Calculated properties

Ba2Cd (space group I4/mmm) by r²SCAN with the coupling to phonons -> γ (r2SCAN) 10.77 mJ/(mol K²)
Ca2CdP2 (space group Cmc21) by HSE06 -> calculated band gap Eg 2.02 eV; vs experiment: optical gap = 1.98 eV (at an unstated temperature, by optical measurements)
Li3AuO (space group Pm-3m) by r2SCAN -> ΔEf -1.26 eV/atom
ScBe4P4 (space group P-3m1) by r2SCAN -> ρ(300 K) 43.9 μΩ·cm
α-V3S by r²SCAN+rVV10 -> largest principal plasma frequency 2.36 eV, ratio of the largest to the intermediate principal plasma frequency 1.4
Li2MgSnTe4 (space group Pc) by r²SCAN+rVV10 -> calculated band gap Eg 1.53 eV
BiGeAsO6 (space group P312) by HSE06 -> calculated Eg (direct) 4.31 eV, D_calc 7.09 g/cm^3, formation energy ΔEcp relative to the most competing phases 15 meV/atom
RbPbF3 (space group R3c) by r²SCAN+rVV10 -> net magnetization 0.00 μB per atom
Sc2BC2 (space group I4/mmm) by r²SCAN+rVV10 -> majority-minus-minority spin polarisation of the current 0.0 %, rms group velocity of electrons at the Fermi energy 4.55 10⁵ m/s, lowest Drude plasma frequency in any crystal direction 2.96 eV, ρλ figure of merit 15.5 10⁻¹⁶ Ω m², ρλ figure of merit along the optimum axis 10.4 10⁻¹⁶ Ω m², ρλ along the worst axis 20.6 10⁻¹⁶ Ω m²
Re2BeB (space group Cmcm) by r2SCAN -> cell volume per atom 10.7 Å³ per atom
Pd3ZnPbS2 (space group R-3m) by PBEsol -> net magnetization 0.00 μB per atom
La2O(IO3)(IO4) (space group Pca21) by r²SCAN+D4 -> net magnetization 0.00 μB per atom
YPb3 (space group Pm-3m) by r2SCAN -> D_calc 10.28 g/cm^3, formation energy ΔEcp relative to the most competing phases 17 meV/atom, atomization energy per atom 3.51 eV/atom, N(EF) 0.66 per eV per atom
BaAuSi (space group P63/mmc) by r²SCAN+rVV10 -> ΔEf -0.65 eV/atom
CsCu2Cl3 (space group Cmcm) by r²SCAN, of the electrons alone, at long wavelengths -> n 1.771, optical birefringence 0.119
Sb3AsO2S4 (space group P1), scheme: MBD-FI, parts: layers by HSE06+TS (on r²SCAN+D4's structures) -> HSE06+TS exfoliation energy 22.7 meV Å⁻²